hcp Zn (P63/mmc) by DFT (r2SCAN) => 300 K resistivity of 8-nm-wide square nanowires from r2SCAN, corrected for spin-orbit interaction where applicable 14.4 uOhm cm, Drude relaxation time at 300 K 9.3 fs, ρ_ph(77 K) from Ziman's formula (r2SCAN, with any SOC correction) 1.25 uOhm cm, Drude plasma frequency calculated with r2SCAN 9.28 eV, temperature coefficient of the phonon-limited resistivity at 300 K (r2SCAN, with any spin-orbit correction) 0.346 % per K, ρ_max/ρ_min over directions (r2SCAN, SOC-corrected where applicable) 1.16; vs experimental value: plasma energy 10.01 eV
Ga1 Pd1 (P213) by DFT (r2SCAN) => E_form -0.65 eV atom⁻¹; vs experimental value: formation enthalpy -143.2 kJ/mol (powder, direct synthesis calorimetry)